With LDA, we obtain for PbMgSSe in R3m a calculated direct band gap of 1.608 eV.
With GW (G0W0@PBE), we obtain for ordered Ge0.375Si0.625 in Cmm2 (at 2 GPa) a calculated direct band gap of 0.781 eV.
With HSE06, we obtain for ordered Mg0.5Zn0.5O in P3m1 (-1.5% biaxial strain in the (0001) plane) a calculated direct band gap of 3.424 eV. When Mg0.5Zn0.5O (alloy, P63mc) is measured, the band gap is 4.5 eV (film).
With HSE06@PBE, we obtain for molybdic oxide-II in P2_1/m a calculated direct band gap of 4.282 eV. As measured, MoO3 (orthorhombic alpha-MoO3, Pnma) has a smallest direct gap of 3.2 eV (nanostructure, diffuse reflectance spectroscopy).
With HSE06@PBE, we obtain for a sheet of InS (+1% biaxial strain in its plane) a calculated direct band gap of 2.861 eV.
Calculations on Al2SbAs in P-4m2 with PBE0 yield a calculated direct band gap of 1.966 eV.
With HSE06@PBE, we obtain for Cs2CdSnCl6 in P4/mmm a calculated direct band gap of 1.847 eV.
With HSE06@PBE, we obtain for Mo4SSe7 in P3m1 a calculated direct band gap of 1.518 eV.
With optB86b-vdW, we obtain for ordered Ge1.5Si1.5N4 in Imm2 (-3% uniaxial strain along [100]) a calculated direct band gap of 2.247 eV.
Calculations on ordered Sc0.8In0.2N in R-3m with r2SCAN yield a calculated direct band gap of 1.811 eV.
Calculations on ZrSi4C5 in I-4 with HSE06@PBE yield a calculated direct band gap of 2.734 eV.
Calculations on PbSi3C4 in P3m1 (+1.5% uniaxial strain along [11-20]) with GLLB-SC yield a calculated direct band gap of 1.343 eV.
Calculations on YScGaN3 in Cm with revPBE yield a calculated direct band gap of 0.984 eV.
Calculations on t-hafnium dioxide (-2% biaxial strain in the (001) plane) with GW (G0W0@PBE) yield a calculated direct band gap of 6.249 eV. In the lab, unstrained HfO2 (phase not stated) shows a smallest direct gap of 5.9 eV.
Calculations on silicon dioxide in Pccn (+3% biaxial strain in the (100) plane, other dimensions held) with HSE06@PBE yield a calculated direct band gap of 7.180 eV. Experiment gives unstrained SiO2 (P42/mnm) an optical gap of 8.75 eV (single crystal, 290 K, optical absorption threshold).
With HSE06@PBE, we obtain for InGa3Al2N6 in Cm (+2% uniaxial strain along [010]) a calculated direct band gap of 3.012 eV.
Calculations on aluminium antimonide with WC yield a calculated direct band gap of 1.449 eV. As measured, it has a smallest direct gap of 2.22 eV.
Calculations on In2ZnF4 in I4/mmm with HSE06 yield a calculated direct band gap of 3.533 eV.
Calculations on germanium carbide in R3m with HSE06 yield a calculated direct band gap of 4.341 eV.
With HSE06@PBE, we obtain for TlSe-type thallium indium sulfide (+1.5% shear strain between [001] and [100]) a calculated direct band gap of 1.422 eV. In the lab, unstrained TlInS2 (monoclinic layered, C2/c) shows a smallest direct gap of 2.28 eV (300 K, optical measurements).
With HSE06, we obtain for BiSb3STe5 in R3m a calculated direct band gap of 0.412 eV.
Calculations on GaAl3As3Sb in Cm (+3% shear strain between [001] and [010]) with LDA yield a calculated direct band gap of 0.984 eV.
Calculations on ScCuOTe in Pmm2 (+3% biaxial strain in the (001) plane) with HSE06 yield a calculated direct band gap of 0.606 eV.
With PBE, we obtain for KHTa2O6 in R3 a calculated direct band gap of 3.793 eV.